Simulation summary

Ba2ZnWO6 [Fm-3m] by PBEsol → volume 13.2 Å³/atom; vs measured: volume 13.37 Å³/atom (diffraction)
Al$_3$InSb$_2$As$_2$ [Pmm2], neutral indium-on-arsenic antisite (next to 2 Al and 2 In), 32-atom simulation cell, with respect to the elemental phases by PET-OMat-S (machine-learned potential) → defect formation energy 2.15 eV
Ti(111) surface [Fm$\bar{3}$m], 19.0-Å-thick slab by PBE → density of states within about 0.2 eV of the Fermi level 1.827 states/eV per atom
Si4Ge3Sn [P3m1] by PBEsol → lattice constant a 3.991 Å, lattice constant c 13.17 Å
InGa3Sb2As2 [Amm2] by PBE → bulk modulus 49 GPa
NaTi$_2$O$_3$ [P$\bar{3}$m1], fluorine substituting for oxygen (6-fold site), x_F = 8.33% by AM05 → density of states within about 0.4 eV of the Fermi level 0.390 states/eV per atom
NiCo$_2$Si$_6$(100) surface [Immm], 3.8-Å-thick slab by PBEsol → surface energy 1.81 J/m2
HfTiO$_4$(010) surface [P2$_1$/m], 7.3-Å-thick slab by WC → electron affinity 3.95 eV
4H-ZnS [P63mc], (11-20) surface, 7.7 Å film by PBE → calculated band gap 2.57 eV; vs measured: bulk ZnS (4H, P63mc): band gap 3.85 eV
K$_2$NaCl$_3$ [P$\bar{3}$m1], rubidium substituting for potassium, 1 of 8 replaced by r2SCAN (remark: doubtful: it includes the strain energy of another functional's geometry) → substitution energy 0.11 eV
chalcopyrite CuGaSe2 [I-42d], Zn substituting for Cu, under +0.75% of biaxial strain in the (001) plane, 1 in 8 by optB88-vdW → calculated widest gap near the Fermi level 0.283 eV, calculated gap between filled and empty levels 0.000 eV; vs measured: undoped CuGaSe2 (chalcopyrite, I-42d): band gap 1.65 eV (direct)
PtSSe [P2$_1$/m], neutral platinum vacancy defect, 24-atom simulation cell by rev-vdW-DF2 (remark: doubtful: the average over energy may be far from the value at the Fermi level itself, and can even change the other way) → density of states within about 0.4 eV of the Fermi level 0.313 states/eV per atom
NaAuTe [P63/mmc], (11-20) surface, 4.7 Å film by PBE → ionization energy 3.58 eV
hexagonal TaSi$_2$ by PBE → lattice constant a 4.807 Å, lattice constant c 6.594 Å, density 8.952 g/cm³, mean distance to the nearest neighbour 2.583 Å, shortest distance between two atoms 2.565 Å; vs measured: a = 4.77, c = 6.55 Å (C40), density 9.14 g/cm³ (given as specific gravity)
chalcopyrite CuInTe$_2$(110) surface, 8.9-Å-thick slab by r2SCAN → ionization energy 4.90 eV
NbWMoSi$_6$ [Fmm2], neutral silicon vacancy defect (next to 1 Mo, 1 Nb, 5 Si and 3 W), 27-atom simulation cell by PBEsol → density of states within about 0.4 eV of the Fermi level 0.387 states/eV per atom
vacancy-ordered double perovskite Cs$_2$TeBr$_6$ by PET-OMAD-S (machine-learned potential) → energy of formation -1.23 eV/atom
ZrTe2 [P-3m1], sheet, 5 layers by PBE+D3(BJ) → work function 4.86 eV
TaCo$_3$, slab model of the (0001) surface, ca. 10 Å thick, outermost cobalt exchanged for silver by PBEsol → density of states within about 0.2 eV of the Fermi level 0.684 states/eV per atom, spin polarisation near the Fermi level -28.33 %, largest spin moment on one atom 0.476 μB
Sb$_4$Se$_3$Te$_3$(010) surface [C2/m], 4.1-Å-thick slab by PBE (remark: doubtful: it includes the strain energy of another functional's geometry) → surface energy 0.15 J/m2
LiCdPtSn(110) surface [F$\bar{4}$3m], 9.2-Å-thick slab by WC → density of states within about 0.2 eV of the Fermi level 0.332 states/eV per atom
PtPdSi$_2$ [Pmn2$_1$], neutral palladium-on-platinum antisite, 32-atom simulation cell, with respect to the elemental phases by PBEsol (remark: doubtful: it includes the strain energy of another functional's geometry) → defect formation energy 0.27 eV
Cu4Zn [I4/m], (110) surface, 4.1 Å film by PBEsol (remark: doubtful: it includes the strain energy of another functional's geometry) → surface energy 1.92 J/m2
Cs$_2$SnBr$_2$I$_4$(110) surface [Imm2], 6.9-Å-thick slab by HSE06@PBE → electron affinity 4.77 eV